First-principles data

Within DFT-PBE, L12 Ni3Ge (space group Pm-3m) is found to have a mean Fermi velocity of 1.579 10⁵ m/s, a shear modulus (Hill average) of 85.97 GPa, a Young's modulus (Hill average) of 224.0 GPa, an elastic constant C11 of 273.7 GPa, an elastic constant C12 of 146.7 GPa and an elastic constant C44 of 105.3 GPa. Experimentally, Ni3Ge (Pm-3m) has a C11 of 263 GPa (L12), a C12 of 143 GPa (single crystal) and a C44 of 103 GPa (L12).
Within PBEsol+SOC, TiZrN2 (space group P4/mmm) (at 8 gigapascals) is found to have a density of states within about 0.2 eV of the Fermi level of 0.403 states/eV per atom and a mean Fermi velocity of 7.541 10⁵ m/s.
Within DFT-PBEsol, NaAuTe (space group P63/mmc) is found to have a volume of 26.1 Å³ per atom. In the lab, it shows a volume of 25.54 Å³/atom (diffraction).
Fe2Co5Cu3 (space group P3m1) was studied in DFT-PBEsol, where its magnetic moment equals 1.21 μB per atom.
Sr2NbTiO6 (space group P4/mmm) was studied in DFT (r2SCAN), where its volume equals 12.6 Å³ per atom.
rock-salt HfN (space group Fm-3m) was studied in DFT-PBE, where its elastic constant C44 equals 125.9 GPa, its Poisson's ratio (Hill average) equals 0.250, its longitudinal speed of sound in a polycrystal equals 5.941 km/s, its transverse speed of sound in a polycrystal equals 3.432 km/s and its elastic Debye temperature equals 501.4 K. When HfN (Fm-3m) is measured, the C44 is 150 GPa (rock salt), the Poisson's ratio is 0.25 (cubic) and the Debye temperature is 421 K (B1, calorimetric, computed per mole of metal atoms, not per mole of all atoms, low-temperature specific heat).
InGaO2 (space group P4mm) was studied in MACE-MPA-0 (machine-learned potential) (remark: doubtful: it includes the strain energy of another functional's geometry), where its formation energy equals -1.23 eV per atom.
Within DFT-PBE, Pb2SnHfS6 (space group Amm2) (in the unit cell of Pb2SnTiS6) is found to have an electron effective mass of 0.89 electron masses.
Within hybrid DFT (HSE06), a sheet of ScFeCl6 (-1% biaxial strain in its plane) is found to have a theoretical band gap of 3.09 eV.
Within DFT-PBE, CoAg2Cu (space group P-6m2) (+1% biaxial (0001) strain at constant perpendicular cell length) is found to have a mean distance to the nearest neighbour of 2.764 Å, a shortest distance from Co to its first shell of neighbours of 2.765 Å and a longest distance from Co to its first shell of neighbours of 2.786 Å.
Within PBE+U, Gd2FeRh5C2 (space group P4/mbm) is found to have a largest spin moment on one atom of 6.910 μB.
Pb2SnTiO6 (space group Imm2) was studied in hybrid DFT (HSE06), where its theoretical smallest direct gap equals 4.166 eV.
Within DFT (LDA), GeP2Se4 (space group I-4m2) is found to have a formation energy of 0.05 eV per atom.
Sc6Y2CN (space group Fm-3m) was studied in DFT (r2SCAN), where its volume equals 20.6 Å³ per atom.
Within PBEsol+D3, Cd2SSe (space group P4/mmm) (+1.6% strain applied along the [001] axis) is found to have a volume of 21.0 Å³ per atom.
Within DFT-PBEsol, ZrMoGeSi3 (space group Amm2) (-1.5% strain applied along the [100] axis) is found to have a lattice constant a of 4.576 Å, a lattice constant b of 4.696 Å, a lattice constant c of 8.332 Å, a density of 6.382 g/cm³, a mean distance to the nearest neighbour of 2.664 Å and a shortest distance from Mo to its first shell of neighbours of 2.672 Å.